chalcopyrite silver aluminum selenide(102) surface by r²SCAN+rVV10 → surface energy γ 0.6 J m⁻²
tetragonal ordered Hf₀.₈Zr₀.₂C in I4/m by r²SCAN, for the best-conducting or the mean polarisation (remark: above a zero of ε1 at 0.72 eV that is too damped to count) → E_pl of the lowest plasmon mode (best-conducting or average polarization) 16.34 eV
gahnite (zinc aluminate), gap: HSE06, wavelength: 589, thickness: 500 by r²SCAN with independent particles and HSE06's gap, at long wavelengths → long-wavelength refractive index (IPA) 1.733, Δn(ω→0) in the IPA 0.000 [lab value: refractive index 1.805 (spinel, at 589 nm, artificial)]
tetragonal Na₂InBi₅ intermetallic in I4/mmm, (111)-oriented surface by r²SCAN+rVV10 → surface energy γ 0.5 J m⁻²
tetragonal tantalum telluride (Ta₃Te₂) in I4/mmm by optB86b-vdW → ρ 11.87 g/cc, energy above the lowest-energy combination of other phases 4 meV atom⁻¹, total density of states (TDOS) at E_F 0.50 per eV per atom
orthorhombic cadmium titanium oxide (CdTi₂O₅) in Cmcm by r2SCAN → ε_∞ 3.78, min. optical phonon freq. (Γ point) 75 cm-1, top of the phonon spectrum at Γ with the LO–TO correction applied 1038 cm-1
CuGa3P2Se2 in P-4m2 by perturbation theory (r²SCAN) → optical dielectric constant (AMSET input) 9.4
AuCu3-type YIn₃ by r2SCAN → line resistivity at 8 nm linewidth and 300 K (square cross-section, r2SCAN with any spin-orbit coupling correction) 28.4 uOhm cm, electron transport relaxation time τ_tr at 300 K (Drude model, r2SCAN, incl. any SOC correction) 8.5 fs, Ziman resistivity ρ_e-ph at T = 77 K (r²SCAN plus SOC correction, if any) 2.66 uOhm cm, r²SCAN intraband plasma frequency with spin-orbit coupling correction, if any 6.56 eV, r2SCAN phonon-limited temperature coefficient of resistivity α at 300 K with any correction for spin-orbit coupling 0.347 % per K, r2SCAN electrical resistivity anisotropy ratio (max/min, including any SOC correction) 1.00
cubic silver tetracyanoborate in P-43m by r2SCAN → magnetic moment 0.0 Bohr magnetons per atom
RuZn in P-6m2 by r2SCAN → maximum local magnetic moment 0.92 μB, μ_0M_s 0.40 T, absolute DOS spin polarization at E_F 23 %, min(E_non-FM) − E_FM 7 meV per magnetic atom
orthorhombic barium zinc oxide (BaZn₂O₃) in Cmc2₁ by HSE06 → cell volume per atom 15 Å3/atom
La3BiSe6 in Cmc21 by r2SCAN → static relative permittivity 18
Zr2Se3 in R-3 by r2SCAN → shear modulus μ 43 GPa, E-modulus 108 GPa
monoclinic sodium neptunium selenide (Na₂NpSe₃) in C2/m, gap: HSE06, wavelength: 248, thickness: 500 by r²SCAN+rVV10 with independent particles and HSE06's gap → variation of the optical absorption onset with polarisation 0.12 eV, α(248 nm) 53.35 per μm, theoretical maximum solar cell efficiency for a film 500 nm thick 15.0 %, ε_∞ (IPA) 5.60
CuAuS in Cmcm by HSE06 → calculated bandgap 1.6 eV
T2-MgAl₂C₂ in P-3m1 by evGW0 → calculated bandgap 2.9 eV
orthorhombic magnesium cadmium oxide (MgCd₂O₃) in Cmc2₁ by HSEsol → calculated bandgap 2.2 eV
tetragonal Cs₂HgGeTe₄ in I-42m by r²SCAN+rVV10 → shear modulus μ 9 GPa, E-modulus 24 GPa
rhombohedral bismuth indium selenide (BiInSe₃) in R3m by HSE06 → calculated bandgap 1.2 eV [lab value: BiInSe3 (alloy, R-3m): band gap 0.85 eV (film, optical)]
monoclinic barium vanadium oxide (BaV₃O₈) in P2₁/m by Meep, on r²SCAN+U with the gap of HSE06 → extinction ratio of the wire-grid polariser at a wavelength of 365 nm 3.5 dB, optical transmission through the wire-grid polarizer (WGP) at 365 nm 88 %
tetragonal magnesium antimonate in P4₂/mnm, gap: HSE06, wavelength: 589, thickness: 500 by r²SCAN with independent particles and HSE06's gap, at long wavelengths → long-wavelength refractive index (IPA) 1.89, Δn(ω→0) in the IPA 0.081 [lab value: refractive index 1.885 (bystromite, at 589 nm)]
orthorhombic barium lanthanum gallium oxide (BaLaGaO₄) in P2₁2₁2₁, (012)-oriented surface by r2SCAN → surface energy γ 1.0 J m⁻²
Y3Rh3Ga8 in Immm, (123) surface by r2SCAN → work function Φ 4.2 eV
BaSO4 in Pnma by r²SCAN+rVV10 → B_0 63 GPa [lab value: bulk modulus 54.5 GPa (barite, isotropic polycrystal average)]